zinc tungsten oxide ZnWO₄ in P2/c, monoclinic | HSEsol | calculated least direct gap 4.51 eV
CsSmGeSe₄ in P2₁2₁2₁, orthorhombic, r2SCAN+rVV10 optimized structure | DD-r2SCANH (remark: 4f levels left out) | calculated least direct gap 3.18 eV [experiment: band gap 2.2 eV]
Cs₂TeI₆ in Fm3̄m, cubic, r2SCAN+rVV10 optimized structure | LC-ωPBE | calculated least direct gap 5.86 eV
honeycomb Li₂IrO₃ | AM05 | calculated least direct gap 0.28 eV [experiment: band gap 0.34 eV (optical conductivity onset)]
cubic Sc2O3 in Ia-3 | PBE0 | calculated least direct gap 6.47 eV [experiment: band gap 6.3 eV (bixbyite)]
Pb₄(BO₃)₂(SO₄) in P2₁/c, monoclinic | MS2 | calculated least direct gap 3.22 eV [experiment: band gap 4.03 eV (monoclinic)]
NaCl-type SrO | vdW-DF3-opt2 | calculated least direct gap 3.34 eV [experiment: smallest direct gap 5.79 eV (NaCl type, single crystal, 2 K, direct gap at X point)]
rhombohedral LaAlO₃ | DFT-r2SCAN | calculated least direct gap 4.45 eV [experiment: band gap 5.6 eV (perovskite)]
spinel ZnFe2O4 in Fd-3m, on the r2SCAN+U structure | r2SCAN0 | calculated least direct gap 4.36 eV [experiment: smallest direct gap 2.33 eV (spinel, ceramic, optical, partially inverted spinel, diffuse reflectance)]
perovskite GdScO₃, at the r2SCAN geometry | CAM-B3LYP | calculated least direct gap 9.41 eV
BiTaO4 in Pnna, on the r2SCAN structure | G0W0@r2SCAN | calculated least direct gap 4.67 eV [experiment: BiTaO4 (P-1): band gap 3.06 eV (powder, UV-vis diffuse reflectance)]
T′-Nd₂CuO₄ in I4/mmm, tetragonal, structure optimized with r2SCAN+U | r2SCAN0 (remark: 4f levels left out) | calculated least direct gap 4.22 eV
CsGeB₃O₇ in Pna2₁, orthorhombic | DFT-HSE06 | calculated least direct gap 6.64 eV [experiment: band gap 5.76 eV]
Cs2Ag2TiS4 in P42/mcm, on the r2SCAN+rVV10 structure | B3LYP | calculated least direct gap 3.23 eV
Ni3V2O8 in Cmce | DFT-HSE06 | calculated least direct gap 4.15 eV [experiment: band gap 2.35 eV (Kagome staircase, commensurate antiferromagnetic state, single crystal, 1.6 K, optical absorption)]
Fe₂(SeO₃)₃ in P6₃/m, hexagonal | rev-vdW-DF2 | calculated least direct gap 1.10 eV